Simulation summary

Mn2Ni4PbGa (space group R-3m); MACE-MPA-0 (machine-learned potential); elastic constant C44 40.34 GPa; Poisson's ratio (Hill average) 0.372; longitudinal speed of sound in a polycrystal 4.324 km/s; transverse speed of sound in a polycrystal 1.955 km/s; elastic Debye temperature 273.8 K
InS, sheet, +0.75% uniaxial strain in its plane, at right angles to a shortest lattice vector; HSE06@PBE; computed smallest direct gap 2.441 eV
In6P5As (space group C222); GGA-PBE (remark: without LO-TO splitting); highest zone-center phonon 315 cm-1
hexagonal La2O3 (space group P-3m1), -1% biaxial strain in the (0001) plane; GGA-PBEsol; volume 15.8 Å³/atom [measured: unstrained La2O3 (Ia-3): volume = 18.62 Å³/atom (diffraction)]
HfZr2SiO8 (space group Pmm2); CHGNet 0.3.0 (machine-learned potential); volume 11.1 Å³/atom
cristobalite-like BPO4; GGA-PBEsol; volume 10.7 Å³/atom [measured: volume = 10.38 Å³/atom (diffraction)]
CuSn2GeO4 (space group Cm); rev-vdW-DF2; volume 15.0 Å³/atom
Cd4PTe2Br (space group Pmm2), +2.4% uniaxial strain along [100], other dimensions held; PW91; electron effective mass 0.07 m_e
CdHgBr2I2 (space group P-4m2), -0.5% uniaxial strain along [110]; PBE+D3(BJ); computed band gap 1.27 eV
Cd2As2O7 (space group C2/m), on the lattice of Mg2As2O7; GGA-PBE; hole mass (harmonic mean over directions) 1.477 m_e
FeCoPtNi (space group Pmmm); r²SCAN; density of states within about 0.2 eV of the Fermi level 0.594 states/eV per atom; spin polarisation near the Fermi level -46.40 %; largest spin moment on one atom 3.359 μB
PtPdNi2 (space group C2/m); SevenNet-l3i5 (machine-learned potential); bulk modulus 194 GPa
CdAlS2Cl (space group P2/m), at 4.5 GPa; DFT-LDA; electron effective mass 0.27 m_e
La2IrAuSi2 (space group Imm2), +1.5% uniaxial strain along [100]; optB88-vdW; computed band gap 0.00 eV
HfZrCN (space group P2/m), started as P2/m (form 1); SevenNet-0 (machine-learned potential); formation energy -1.40 eV/atom
Al3As2Sb (space group C222); PET-OMat-S+D3(BJ) (machine-learned potential); formation energy -0.27 eV/atom